Cu2CrTe3 (C2/m)
functional: DFT-r2SCAN
calculated band gap: 0.00 eV

CoGe$_{2}$Sc$_{2}$ (C2/m)
functional: DFT-r2SCAN
calculated band gap: 0.00 eV

Ge$_{5}$Mn$_{3}$ (P-4n2)
functional: DFT-r2SCAN
calculated band gap: 0.00 eV

KBiP2S6 (P2_1)
functional: DFT-HSE06
calculated band gap: 3.06 eV
experiment: optical gap = 2.3 eV (give or take 0.1, at room temperature, by diffuse reflectance, on a powder)

Cl$_{2}$H$_{6}$MgN$_{2}$ (Imma)
functional: DFT-HSE06
calculated band gap: 6.41 eV

layered perovskite K$_{2}$O$_{7}$SrTa$_{2}$
functional: DFT-r2SCAN
calculated band gap: 2.61 eV
experiment: optical gap = 3.8 eV (roughly, at an unstated temperature, by diffuse reflectance, on a powder)

Be$_{2}$CdSe$_{3}$ (Fdd2)
functional: GW (G0W0@HSE06)
calculated band gap: 3.98 eV

BBa$_{2}$BrN$_{2}$ (R-3m)
functional: DFT-HSE06
calculated band gap: 3.30 eV